Q: What does hybrid DFT (HSE06) give for ordered MgMnS1.5Se0.5 (space group Cm) (ε_[001] = +2%, uniaxial)?
A: The longest Mn–neighbour distance in the first coordination sphere is 2.537 Å and the average transverse strain is -0.658 %.

Task: estimate the DFT-PBEsol result for Ga4B3P7 (space group Imm2).
Answer: E_f -0.25 eV/atom

Q: What does r²SCAN+rVV10 give for Ga2Se3 (space group Pnma)?
A: The mean atomic volume is 25.8 Å³ per atom.
When Ga2Se3 (Cc) is measured, the volume is 24.56 Å³/atom (diffraction).

Task: estimate the hybrid DFT (HSE06) result for HfPdAu6 (space group C2).
Answer: calculated energy gap 0.00 eV

Q: What does DFT (LDA) give for CV2 (space group P-3m1) (ε_biax = -2% in the (11-20) plane)?
A: The DOS within ~0.2 eV of E_F is 0.579 states/eV per atom, the Fermi-surface average of v_F is 2.192 10⁵ m/s, the elastic strain energy is 14.16 meV/atom and the mean in-plane stress σ_∥ (positive = tensile) is -11.21 GPa.

Task: estimate the DFT (r2SCAN) result for InAl6Sb7 (space group R3) (on the lattice of InGa6Sb7).
Answer: hole conductivity effective mass (directional harmonic mean) 0.193 m_e

Task: estimate the DFT (r2SCAN) result for BaAg2SiO3Se (space group Cmm2) (+1% biaxial strain in the (100) plane) (remark: doubtful).
Answer: hole conductivity effective mass (directional harmonic mean) 1.279 m_e

Task: estimate the OFR2 result for MnFe8Ni3 (space group Pmmm) (at 5 GPa).
Answer: magnetic moment 2.21 μB/atom

Q: What does BEEF-vdW give for TiRu4Ge3 (space group I4/mmm)?
A: The DOS within ~0.2 eV of E_F is 0.153 states/eV per atom.

Q: What does MACE-MPA-0 (machine-learned potential) give for ordered Hf0.5Zr0.5Co2 (space group P-3m1)?
A: The E_f is -0.33 eV/atom.

Task: estimate the DFT (r2SCAN) result for MnFe3Pt (space group I4mm).
Answer: magnetic moment 2.51 μB/atom

Task: estimate the DFT-PBEsol result for KSnAs (space group P63mc).
Answer: calculated energy gap 0.37 eV
In experiments on it, the optical gap is 0.65 eV (from a Tauc plot for an indirect gap, at an unstated temperature, by diffuse reflectance).